Computed values

Cl7 Nb3 Se5 (No. 11); r²SCAN+D3; volume: 25.0 Å³ per atom [experiment: volume 24.81 Å³/atom (diffraction)]
Fe7C3 (Pnma); revPBE+D3; bulk modulus: 265 GPa [experiment: Fe7C3 (phase not stated): bulk modulus 186 GPa (300 K, ferromagnetic, from 0-7 GPa compression fit, powder X-ray diffraction)]
Mg2Pb (Fm-3m); r²SCAN+D4; elastic constant C33: 81.6 GPa; elastic constant C44: 37.3 GPa; elastic constant C66: 37.3 GPa [experiment: C44 30.9 GPa]
B1 LaN; MS2; lattice constant a: 5.272 Å [experiment: a = 5.3 Å (NaCl type)]
orthorhombic Ca2Ge; HSE06; formation energy: -0.65 eV per atom
α-SrSiO3 (No. 15); HSE06; volume: 15.0 Å³ per atom [experiment: volume 14.87 Å³/atom (293 K, diffraction)]
rock-salt MgS (No. 225); LDA (remark: of the electrons alone, at long wavelengths); refractive index: 2.36; birefringence: 0.000 [experiment: refractive index 2.271 (B1, at 589 nm)]
fcc Ca; B3LYP; bulk modulus: 16 GPa [experiment: bulk modulus 17.2 GPa]
CaMgSiO4 olivine; r²SCAN+D3; bulk modulus: 114 GPa [experiment: bulk modulus 113 GPa (monticellite, 300 K)]
YbP (Fm-3m); PBEsol; bulk modulus: 73 GPa [experiment: bulk modulus 104 GPa (295 K, synchrotron powder X-ray diffraction under pressure)]
γ-CuBr (No. 216); B3LYP; calculated least direct gap: 2.35 eV [experiment: band gap 3.08 eV (γ, 0 K, direct)]
A15 V3Ge (Pm-3n); BLYP; volume: 14.0 Å³ per atom [experiment: volume 13.61 Å³/atom (diffraction)]
antifluorite K2S; PBE; calculated least direct gap: 2.51 eV
ZrSiO4 (I41/amd), on the r2SCAN structure; r²SCAN with independent particles and r²SCAN's gap, at long wavelengths; refractive index: 1.97; birefringence: 0.0631 [experiment: refractive index 1.96 (zircon), size of the birefringence 0.059 (zircon, high-type zircon)]
C14 ScMn2 (P63/mmc); r²SCAN+rVV10; net magnetic moment: 0.02 μB per atom
Gd-Ag compound GdAg2 (No. 139); r²SCAN0 (remark: in its own antiferromagnetic order); net magnetic moment: 0.00 μB per atom
Cr2GaC (chromium gallium carbide) (No. 194); revTPSS (remark: in its own antiferromagnetic order); net magnetic moment: 0.00 μB per atom
GaAs (gallium arsenide); rVV10; lattice constant a: 5.783 Å [experiment: a = 5.653 Å (single crystal, n-type, net donors 1e16 cm-3)]
Ag8 Ge1 S6 (No. 33); B3LYP (remark: it relaxed far from the starting structure); lattice constant a: 15.578 Å; lattice constant b: 7.861 Å; lattice constant c: 11.002 Å [experiment: a = 15.147, b = 7.47, c = 10.585 Å (298 K, powder XRD, on the paper's own axes)]
cubic GaV4S8; r²SCAN0 (remark: in the listed cell's axes, as a mean over any domains of the calculated Pmn2_1 structure); elastic constant C11: 105 GPa; elastic constant C12: 44.9 GPa; elastic constant C13: 44.9 GPa; elastic constant C33: 105 GPa; elastic constant C44: 49.8 GPa; elastic constant C66: 49.8 GPa
MnWO4 (manganese tungsten oxide) (No. 13); AM05; volume: 11.2 Å³ per atom [experiment: volume 11.58 Å³/atom (diffraction)]
ferruccite (NaBF4) (No. 63); revPBE+D3; lattice constant a: 6.926 Å; lattice constant b: 6.352 Å; lattice constant c: 6.938 Å [experiment: a = 6.837, b = 6.262, c = 6.792 Å (diffraction, on the paper's own axes)]
fluorite-type HgF2; BLYP; formation energy: -1.31 eV per atom [experiment: formation enthalpy -405 kJ/mol (298 K)]
NaBa2Cu3S5 (sodium barium copper sulfide) (No. 12); r²SCAN-L; volume: 21.3 Å³ per atom [experiment: volume 21.12 Å³/atom (150 K, diffraction)]
C16 Zr2Ni; optB86b-vdW; elastic constant C33: 169 GPa; elastic constant C44: 26.2 GPa; elastic constant C66: 8.7 GPa [experiment: C33 144.8 GPa (single crystal, 293 K), C44 23.99 GPa (single crystal, 293 K), C66 9.66 GPa (single crystal, 293 K)]
NaInO2 (R-3m); LDA; calculated least direct gap: 2.26 eV [experiment: band gap 3.9 eV (rhombohedral delafossite, powder, diffuse reflectance spectroscopy)]
MgAl2O4 spinel; BLYP; isotropic shear modulus: 99.7 GPa; isotropic Young's modulus: 251 GPa; isotropic Poisson's ratio: 0.261; elastic constant C11: 252 GPa; elastic constant C12: 137 GPa; elastic constant C13: 137 GPa [experiment: shear modulus 112 GPa (ceramic, 298 K, extrapolated to zero porosity), Young's modulus 238 GPa (spinel, ceramic, 298 K), Poisson's ratio 0.26 (spinel, polycrystal), C11 282.9 GPa (spinel, single crystal, 298 K, adiabatic, synthetic crystal, ultrasonic pulse-echo-overlap), C12 159.79 GPa (spinel, single crystal, 298 K, adiabatic, synthetic crystal, Brillouin scattering)]
Ba1 Fe1 O10 Si4 (No. 130); r²SCANh; calculated band gap: 3.67 eV
hexagonal ReB2 (P63/mmc); vdW-DF2; formation energy: -0.30 eV per atom
perovskite CaSnO3; PBE0; formation energy: -2.32 eV per atom
forsterite (Mg2SiO4); PBEsol; formation energy: -2.89 eV per atom [experiment: formation enthalpy -2176.9 kJ/mol (single crystal, 298.15 K, HF solution calorimetry)]
Pr-Pt compound PrPt (No. 62); optB86b-vdW; formation energy: -1.13 eV per atom [experiment: PrPt (Cmcm): formation enthalpy -206.9 kJ/mol (298 K, high temperature calorimetry)]